Sr$_2$GeTiO$_6$ in P-3m1 by SevenNet-l3i5 (machine-learned potential) -> wavenumber of the lowest-lying optical phonon at the Brillouin zone centre (negative if imaginary) -94.16 cm-1
cadmium metasilicate (CdSiO$_3$) in R32 by GGA-PBEsol -> cell volume per atom 10.2 A^3/atom; vs experimental value: CdSiO3 (P21/c): volume = 12.62 Å³/atom (293 K, diffraction)
InAlN$_2$ in P3m1 by GGA-PBEsol -> theoretical density 5.463 g/cc, average nearest-neighbor distance 1.953 Å, unit-cell edge length a 3.307 Å, unit-cell edge length c 5.449 Å, average nearest-neighbor distance at the 4-coordinate In site 2.116 Å
Bi2S3 in R-3m, -1.5% biaxial strain in the (0001) plane by r2SCAN+D3(BJ) -> unit-cell edge length a 3.953 Å, unit-cell edge length c 28.48 Å, theoretical density 6.646 g/cc, average nearest-neighbor distance 2.761 Å, shortest Bi nearest-neighbour distance 2.711 Å, distance from Bi to its farthest first-shell neighbor 2.960 Å; vs experimental value: unstrained Bi2S3 (bismuthinite, Pnma): density = 6.78 g/cm³ (natural mineral)
Al$_4$Ni$_2$NbTa in Cm by LDA -> calculated E$_g$ 0.00 eV
WMoSe3Te in P3m1 by HSE06@PBE -> calculated minimum direct band gap 1.529 eV
3C-SiC in F-43m, -3% uniaxial strain along [110] by SevenNet-l3i5 (machine-learned potential) -> cell volume per atom 10.3 A^3/atom; vs experimental value: unstrained SiC (F-43m): volume = 10.35 Å³/atom (diffraction)
TiHfSr$_2$O$_6$ in P4/mmm, -2.4% biaxial strain in the (001) plane by GGA-PBEsol -> lattice strain perpendicular to the (001) planes 1.275 %
Cd₆SeSTe₄ in P3, +2.4% uniaxial strain along [1-100] by GGA-PBE -> calculated E$_g$ 0.34 eV
MoW$_3$Se$_5$Te$_3$ in P3m1, -1% biaxial strain in the (0001) plane by rev-vdW-DF2 -> unit-cell edge length a 3.359 Å, unit-cell edge length c 27.09 Å, theoretical density 8.938 g/cc, average nearest-neighbor distance 2.607 Å, shortest Te nearest-neighbour distance 2.718 Å, distance from Te to its farthest first-shell neighbor 2.726 Å
FeAlNAs in P3m1 by PET-OMat-S (machine-learned potential) (remark: not the ground state) -> stiffness matrix element C44 30.39 GPa, Poisson's ratio ν$_H$ in the Hill approximation 0.377, polycrystalline P-wave velocity 4.804 km s⁻¹, polycrystalline transverse sound velocity 2.133 km s⁻¹, θ$_D$^el 285.7 K
PdPt$_2$Fe in Pmmm by PET-OMat-S (machine-learned potential) -> cell volume per atom 14.2 A^3/atom
ordered K₀.₅Li₀.₅HS in P4̄m2, at 16 GPa by GGA-PBEsol (remark: without LO-TO splitting) -> top zone-centre optical mode 2368 cm-1
CdZn2O3 in P3m1, +2% biaxial strain in the (0001) plane by GGA-PBE -> unit-cell edge length a 3.440 Å, unit-cell edge length c 16.39 Å, theoretical density 5.756 g/cc, average nearest-neighbor distance 2.030 Å, shortest Cd nearest-neighbour distance 2.171 Å, distance from Cd to its farthest first-shell neighbor 2.242 Å
Pb2HfTiO6 in Fm-3m by PW91 (remark: doubtful) -> electron effective mass 0.80 m_0
Pb$_2$STe in Pmm2, +3% biaxial strain in the (100) plane by GLLB-SC -> hole effective mass m$_h$* harmonically averaged over directions 0.169 m_0
CsCl-type indium monotelluride by GGA-PBEsol -> bulk modulus B 46 GPa; vs experimental value: bulk modulus = 90.2 GPa (8-coordinate, high-pressure phase)
VSi$_4$C$_5$ in P3m1 by GGA-PBEsol -> total magnetic moment per atom 0.05 μ_B/atom
Al$_2$Ga$_3$InN$_6$ in P3m1, +2.25% biaxial strain in the (0001) plane by PET-OMAD-S (machine-learned potential) -> cell volume per atom 12.1 A^3/atom
Mo$_2$TaGeSi$_5$ in Cm by GGA-PBEsol -> heat of formation -0.49 eV per atom
SnNiLa$_2$O$_6$ in Fm-3m, at 10 GPa by HSE -> total magnetic moment per atom 0.20 μ_B/atom
Pb4S2SeTe in Pmm2 by rev-vdW-DF2 (remark: doubtful: the gap is so narrow that the bands may be inverted) -> hole effective mass m$_h$* harmonically averaged over directions 0.360 m_0
β-magnesium silicide by HSE -> calculated minimum direct band gap 2.598 eV; vs experimental value: smallest direct gap = 2.17 eV (roughly, at 77 K, by reflectivity)
Ta$_4$SeS, freestanding sheet by GGA-PBEsol (remark: doubtful) -> work function φ 3.76 eV